DFT results

## Ga$_{5}$AlP$_{3}$Sb$_{3}$ (R3)
PET-OMat-S (machine-learned potential) results
bulk elastic modulus: 56 GPa

## BeCd$_{2}$ (Amm2)
PET-MAD-S 1.6 (machine-learned potential) results
bulk elastic modulus: 56 GPa

## Ga$_{3}$ScO$_{6}$ (R3)
SevenNet-l3i5 (machine-learned potential) results
bulk elastic modulus: 183 GPa

## δ-tungsten mononitride (P-6m2)
DFT-PBEsol results
bulk elastic modulus: 406 GPa
observed: bulk modulus 342 GPa (powder, hydrostatic volume compression)

## hcp Rb (P63/mmc)
MACE-MPA-0 (machine-learned potential) results
bulk elastic modulus: 3 GPa
observed: Rb (phase not stated): bulk modulus 2.7 GPa (single crystal, 170 K, derived from single-crystal elastic constants)

## NaAgSe (P4/nmm)
DFT-PBEsol results
bulk elastic modulus: 40 GPa

## TaCu (R-3m)
PET-OMAD-S (machine-learned potential) results
bulk elastic modulus: 183 GPa

## Co2FeGa (Fm-3m)
PET-OMat-S (machine-learned potential) results
bulk elastic modulus: 192 GPa